Crystal & Space group & System & experiment & Method & Remark & Calculated band gap [eV] \\
\hline
defect chalcopyrite ZnGa2Se4 & I-4 & - & band gap 2.47 eV (powder, 295 K, diffuse reflectance) & DFT-r2SCAN & - & 2.04 \\
monoclinic CaMgO$_{6}$SrTe & Pc, monoclinic & - & - & DFT-HSE06 & - & 4.87 \\
Bi4SbS7 & Cm & - & - & r2SCAN+rVV10 & - & 0.00 \\
monoclinic K$_{3}$Nb$_{2}$S$_{11}$ & C2/c, monoclinic & - & - & DFT-HSE06 & - & 2.32 \\
monoclinic germanium arsenide & C2/m, monoclinic & - & band gap 0.8 eV (monoclinic layered, single crystal, 77 K, scanning tunnelling spectroscopy) & HSE06+D3 & - & 0.73 \\
Sr8CaHg7S16 & P-1 & - & - & HSEsol & - & 2.81 \\
Nb3SeI3Cl4 & P3m1 & - & - & DD-r2SCANH with spin-orbit coupling & - & 1.66 \\
orthorhombic AuCs$_{2}$PS$_{4}$ & Pbcm, orthorhombic & - & - & an optimally tuned hybrid with spin-orbit coupling & - & 4.11 \\
rhombohedral magnesium cyanamide & R$\bar{3}$m, rhombohedral & - & - & an optimally tuned hybrid & - & 6.52 \\
ZnSnSbAs & Cc & - & - & r2SCAN+rVV10 & - & 0.18 \\
orthorhombic CuGePS & Pca2$_{1}$, orthorhombic & - & - & DFT-HSE06 & - & 1.38 \\
CrVO4-type InPO4 & Cmcm & - & band gap 3.8 eV & HSEsol & - & 4.58 \\
monoclinic Li$_{5}$O$_{5}$Sb & C2/m, monoclinic & - & - & DFT-HSE06 & - & 4.99 \\
orthorhombic lanthanum scandate & - & - & band gap 6.0 eV (onset of optical conductivity) & DFT-HSE06 & - & 5.87 \\
Sr2Zr7O16 & R-3 & - & - & DFT-HSE06 & - & 5.67 \\
orthorhombic MoO$_{6}$TeZn & P2$_{1}$2$_{1}$2, orthorhombic & - & - & DD-RSH-CAM with spin-orbit coupling & - & 5.13 \\
tetragonal CaO$_{4}$Sr & P4/mmm, tetragonal & - & - & DD-r2SCANH with spin-orbit coupling & - & 6.52 \\
monoclinic AgAsPPr & P2$_{1}$/m, monoclinic & - & - & DFT-HSE06 & 4f levels left out & 0.00 \\
monoclinic Ag$_{2}$CdSe$_{2}$SiTe$_{2}$ & C2, monoclinic & - & - & DFT-HSE06 & - & 1.32 \\
orthorhombic gadolinium oxyorthosilicate & Pnma, orthorhombic & - & Gd2SiO5 (P21/c): band gap 5.95 eV & DFT-r2SCAN & - & 4.28 \\
triclinic Nb$_{2}$O$_{11}$Sb$_{4}$ & P$\bar{1}$, triclinic & - & - & DFT-HSE06 & - & 3.52 \\
monoclinic Mg$_{2}$S$_{3}$Zn & Cc, monoclinic & start: r²SCAN & - & GW (G0W0@r2SCAN) & - & 4.85 \\
iron metagermanate clinopyroxene & - & - & - & DFT-HSE06 & - & 1.81 \\
monoclinic As$_{4}$Ba$_{3}$Si$_{2}$ & C2/c, monoclinic & - & - & DFT-HSE06 & - & 1.32 \\
rhombohedral NaO$_{2}$Tl & R$\bar{3}$m, rhombohedral & - & - & r2SCAN+rVV10 & - & 1.05 \\
monoclinic Li$_{6}$Nb$_{2}$O$_{7}$ & C2/c, monoclinic & start: r²SCAN & - & GW (G0W0@r2SCAN) & - & 1.41 \\
monoclinic boron disulfide & P2$_{1}$/c, monoclinic & - & - & GW (G0W0@r2SCAN) & - & 4.07 \\
rhombohedral Al$_{2}$As$_{2}$CaO$_{7}$ & R32, rhombohedral & - & - & G0W0 with spin-orbit coupling & - & 7.02 \\
tetragonal AuGaPd$_{2}$ & I4/mmm, tetragonal & - & - & r2SCAN+rVV10 & - & 0.00 \\
tetragonal Ga$_{4}$Nb$_{2}$Y & I4/mmm, tetragonal & - & - & DFT-r2SCAN & - & 0.00 \\
Sb3AsTe6 & P21/m & - & - & DFT-HSE06 & - & 0.34 \\
tetragonal HgSe$_{5}$Zn$_{4}$ & I$\bar{4}$, tetragonal & - & - & DFT-HSE06 & - & 1.84 \\